Computed values

With r²SCAN, we obtain for SnCa2Ba (001) (space group #63) (9.0 Å film) an average DOS within approximately ±0.2 eV of the Fermi level of 1.146 states/eV per atom.

In experiments on undoped Ag3PS4 (Pmn21), the optical gap is 2.43 eV (at room temperature, by diffuse reflectance). With DD-RSH-CAM, we obtain for Co replacing P in Ag3PS4 (space group #31) (1 in 4) (remark: doubtful) a calculated maximum gap around the Fermi energy of 1.270 eV.

With r²SCAN, we obtain for Pt3Hf2Cd2 (space group #8) a lattice constant a of 7.912 Å, a unit-cell parameter b of 4.572 Å, a c of 7.833 Å, a crystallographic density D_x of 14.52 g/cm3, a mean nearest-neighbour distance of 2.746 Å and a mean nearest-neighbour (NN) distance of cadmium for a coordination number of 11 of 2.984 Å.

With LDA, we obtain for Ti5Mo3 (space group P4/mmm) (remark: doubtful: it includes the strain energy of another functional's geometry) a formation enthalpy of -0.06 eV/atom.

With vdW-DF2, we obtain for Sn2AgAuCo (space group #156) a total magnetic moment per atom of 0.02 μB/atom.

Calculations on AlZnCa4 (space group #123) with MACE-MPA-0 (machine-learned potential) yield a modulus of rigidity (Hill average) of 17.44 GPa, a polycrystalline Young's modulus (Hill) of 42.05 GPa, an elastic modulus C11 of 47.55 GPa, an elastic modulus C12 of 8.85 GPa, an elastic modulus C13 of 16.61 GPa and an elastic modulus C33 of 35.20 GPa.

Experiment gives SnCdCu2Se4 (I-42m) a band gap of 0.89 eV. With vdW-DF3-opt2, we obtain for stannite-type SnCdCu2Se4 a calculated maximum gap around the Fermi energy of 0.545 eV and a calculated HOMO-LUMO gap of 0.000 eV.

With r²SCAN, we obtain for a neutral vacancy on the As sublattice (site 1 of 3) in Ga9NAs8 (space group #157) (36-atom cell) an average outward relaxation of the first-neighbor shell around the defect of -0.216 Å and a maximum host-atom displacement of 0.737 Å.

With r²SCAN, we obtain for the (11-20) surface of Al3BN2P2 (space group P3m1) (4.9 Å film) a calculated minimum vertical band gap of 1.789 eV.

With r²SCAN, we obtain for PdNi3PtZr (space group #160) a formation enthalpy of -0.47 eV/atom.

With r²SCAN, we obtain for Te replacing Sb in In5NAs3Sb (space group #160) (1 in 4) a lattice constant a of 4.235 Å, a c of 52.39 Å, a ⟨d_NN⟩ (dopant site, 4-fold coordination) of 2.868 Å and a per-atom volume change ΔV/V_0 of 0.542 %.

With HSE06, we obtain for Cd substituting for In in ZnIn2 (space group Fm-3m) (1 in 16) a substitution energy E_sub of 0.01 eV.